Computed values

compound & symmetry & case & method & result & measured \\
\hline
V & Im-3m & - & rVV10 & compression modulus 185 GPa & bulk modulus = 158 GPa \\
Bi12TiO20 & I23 & based on the r2SCAN crystal structure & B3LYP & calculated band gap 3.97 eV & band gap = 3.1 eV (optical absorption edge) \\
BN & F-43m & - & PBEsol, Reuss's bound at 300 K, on the crystal relaxed again in that & compression modulus 372 GPa & bulk modulus = 395 GPa (zinc blende, single crystal, 295 K, x-ray diffraction in diamond anvil cell) \\
C15 HfZn2 & Fd-3m & - & revPBE & unit cell dimension a 7.404 Å & a = 7.32 Å (diffraction) \\
titanite-type CaSi2O5 & - & - & HSEsol, Reuss's bound, as under hydrostatic pressure & compression modulus 179 GPa & bulk modulus = 178.2 GPa (titanite A2/a, isothermal, A2/a phase stable above about 0.2 GPa, K' fixed at 4, high-pressure X-ray diffraction) \\
kalininite (ZnCr2S4) & - & - & AM05 & cell volume per atom 17.1 Å3/atom & volume = 17.78 Å³/atom (diffraction) \\
CaAl2Si2O7(OH)2·H2O & Cmcm & - & PBE0 & ΔEf -2.47 eV per atom & formation enthalpy = -4846.4 kJ/mol for CaAl2Si2O7(OH)2(H2O), or -2.6437 eV/atom (lawsonite, 298.15 K) \\
La5Si3 & I4/mcm & - & r²SCAN & ΔEf -0.68 eV per atom & - \\